Within HSE, rock-salt TiC is found to have a density of states within about 0.4 eV of the Fermi level of 0.089 states/eV per atom.
Within r²SCAN, the point defect Pd_Au (next to 10 Au and 2 Ni) in intermetallic NiAu7 in Fm-3m (1/28 substitution) is found to have a lattice constant a of 8.102 Å, a mean distance from the doped site to its 12 nearest neighbours of 2.844 Å and a change in volume per atom of -0.563 %.
A neutral Ga vacancy (site 4 of 4) in Ga4AlAsSb4 in Cm (30-atom cell, from the pure elements) was studied in HSE (remark: doubtful: it includes the strain energy of another functional's geometry), where its formation energy equals 3.05 eV.
Within PET-OMAD-S (machine-learned potential), intermetallic SrAgAlGa5 in P4mm is found to have a formation energy of -0.24 eV/atom.
ordered Ba0.5Ca0.5S in P63/mmc was studied in r²SCAN, where its lattice constant a equals 4.217 Å and its lattice constant c equals 14.30 Å.
Within HSE, a neutral Ag vacancy in Ca3Pd2Ag in P4/mmm (24-atom cell) is found to have a density of states within about 0.4 eV of the Fermi level of 0.337 states/eV per atom.
A neutral Ru-on-Ti antisite (next to 4 Mo and 4 Ru) in Ti4MoRu3 in P4/mmm (32-atom cell) was studied in r²SCAN, where its density of states within about 0.4 eV of the Fermi level equals 0.477 states/eV per atom.
MnO (manganese oxide) in P42/mmc was studied in rMS-RPBEl, where its density of states within about 0.4 eV of the Fermi level equals 0.449 states/eV per atom, its spin polarisation near the Fermi level equals 26.99 % and its largest spin moment on one atom equals 3.542 μB. In the lab, MnO (rocksalt with rhombohedral distortion below the Neel temperature, Fm-3m) shows an ordered moment of 4.892 μB (for Mn).
Y2Fe3RuAs2P2 in C2 was studied in HSE, where its density of states within about 0.4 eV of the Fermi level equals 0.261 states/eV per atom and its energy of mixing from YRu2AsP and YFe2AsP in the I4mm structure equals 13.22 meV/atom.
a (101)-oriented intermetallic Rh5Ni4 surface in I4/mmm (6.6 Å slab) was studied in HSE, where its computed band gap equals 0.00 eV.
Within HSE06+D3(BJ), ordered In0.25Ga0.75Te0.25Se0.75 in P1 is found to have a computed widest gap near the Fermi level of 0.832 eV and a computed gap between filled and empty levels of 0.832 eV.
Within HSE, the (100) surface plane of Ag8Ge (silver germanide) in I4/mmm (8.6 Å slab) is found to have a computed band gap of 0.00 eV.
A neutral Hf-on-Ti antisite (site 1 of 3) in Ti5Hf2C2N5 in C2/m (42-atom cell) was studied in r²SCAN+SOC, where its density of states within about 0.4 eV of the Fermi level equals 0.319 states/eV per atom.
Within SG4, TaNb2MoGe8 (tantalum niobium molybdenum germanide) in Pm is found to have a density of states within about 0.4 eV of the Fermi level of 0.467 states/eV per atom.
CSi7 in P-4m2 was studied in GFN1-xTB (tight binding), where its density of states within about 0.4 eV of the Fermi level equals 0.092 states/eV per atom.
Within HSE, the point defect Hf_Zr (11-fold site) in Zr6Bi2As (zirconium bismuth arsenide) in P31m (1/18 substitution) is found to have a substitution energy of 0.45 eV.
Within LDA, the point defect Cl_I (site 3 of 3) in ordered TiBr0.5I2.5 in Amm2 (1/20 substitution) is found to have a computed widest gap near the Fermi level of 0.348 eV and a computed gap between filled and empty levels of 0.000 eV.
Within r²SCAN, the point defect P_O in LiH2OCl in Pmma (1/8 substitution) (remark: doubtful) is found to have a largest spin moment on one atom of 0.124 μB.
The neutral point defect In_Ga (site 1 of 2) in InGa4AlN6 (indium gallium aluminum nitride) in R3 (vs. pure elements, 24 atoms/cell) was studied in HSE, where its formation energy equals 1.50 eV.
Within rev-vdW-DF2, the point defect Pb_In in AgInTe2 (silver indium telluride) in I-42d (1/8 substitution) (remark: doubtful) is found to have a net spin moment of the cell of 0.407 μB and a largest spin moment on one atom of 0.038 μB.
Within r²SCAN+D4, a neutral Al vacancy (next to 1 N) in Ga4Al3N3P4 in Cm (42-atom cell, from the pure elements) (remark: doubtful: it includes the strain energy of another functional's geometry) is found to have a formation energy of 4.09 eV.
Fe5CoAl6 in Cmmm was studied in PET-OMat-S (machine-learned potential), where its volume equals 11.8 Å³/atom.
Hf substituting for W in NiWO4 in P2/c (1 in 4) was studied in r²SCAN (remark: not the ground state), where its net spin moment of the cell equals 6 μB and its largest spin moment on one atom equals 1.518 μB.
Within HSE, a (100)-oriented Ge5Si surface in P21/m (13.8-Å-thick slab passivated with hydrogen) is found to have an ionization energy of 4.78 eV.
The point defect Na_Ca in CaO2 (calcium oxide) in C2/c (1/18 substitution) was studied in mTASK, where its net spin moment of the cell equals 1 μB and its largest spin moment on one atom equals 0.126 μB.
NaNbO3 (sodium niobium oxide) in R3c was studied in GGA-PBEsol, where its mean electronic relative permittivity equals 5.372, its long-wavelength refractive index (mean over directions) equals 2.318 and its birefringence (extraordinary less ordinary index) equals -0.070.
Within r²SCAN, the (100) surface of Fe5Co3 in I4/mmm (5.9 Å film) is found to have a mean distance to the nearest neighbour of 2.422 Å, a distance between the film's outermost nuclei of 4.243 Å and a shortest distance between two atoms of 2.392 Å.
Within HISS+SOC, the (10-10) surface of AuIn in P63/mmc (11.2 Å film) (remark: doubtful: it includes the strain energy of another functional's geometry) is found to have a surface energy of 0.69 J/m2.
The neutral point defect N_i in intermetallic BaPtPd2Ga4 in R-3m (vs. pure elements, 32 atoms/cell) was studied in PET-OMAD-S (machine-learned potential), where its formation energy equals 0.85 eV.
Within r²SCAN, Ir2Si (iridium silicide) in Pnma is found to have a density of states within about 0.4 eV of the Fermi level of 0.450 states/eV per atom.
The point defect Sr_Ta in L12 TaCo3 (1/8 substitution) was studied in GGA-PBEsol, where its density of states within about 0.4 eV of the Fermi level equals 1.247 states/eV per atom.
Within HSE12, Ba2Y2O5 (barium yttrium oxide) in C2/m is found to have a computed band gap of 4.84 eV.